Formula	Space group	Case	Functional	Result	experiment
monoclinic Hf$_{8}$C$_{3}$N$_{2}$	#12	neutral carbon-site vacancy (site 2 of 2), supercell of 26 atoms	HSE06	near-Fermi-level density of states (DOS, window half-width ≈ 0.4 eV) 0.404 states/eV per atom	-
rhombohedral InBi$_{2}$Te$_{4}$	#166	neutral tellurium-site vacancy (3-fold site), supercell of 28 atoms	r2SCAN+D3(BJ)	near-Fermi-level density of states (DOS, window half-width ≈ 0.4 eV) 0.312 states/eV per atom	-
Au5Cu	-	(010) film, about 8 Å thick ({11-20} on the underlying hexagonal axes)	PBEsol	work function φ 5.09 eV	-
monoclinic AsP	#12	freestanding sheet, 1 layer thick	vdW-DF	E$_{vac}$ − E$_{VBM}$ 5.75 eV	-
In4GaN5	Imm2	(100) surface, 6.9 Å film	HSE06	theoretical E$_{g}$^dir 1.568 eV	Ga0.2In0.8N (alloy, P63mc): band gap = 0.98 eV (film, 10 K, photoluminescence)
tetragonal Ti$_{3}$MoGa$_{2}$	#123	-	r2SCAN+SOC	near-Fermi-level density of states (DOS, window half-width ≈ 0.2 eV) 0.530 states/eV per atom	-
trigonal CoSi$_{4}$	#152	neutral silicon-site vacancy (site 3 of 3), 30-atom cell, Si-rich growth conditions	PET-OMAD-S (machine-learned potential)	formation enthalpy 1.90 eV	-
orthorhombic Ba$_{4}$GaO	#31	-	PBEsol	volume 38.1 Å³ per atom	-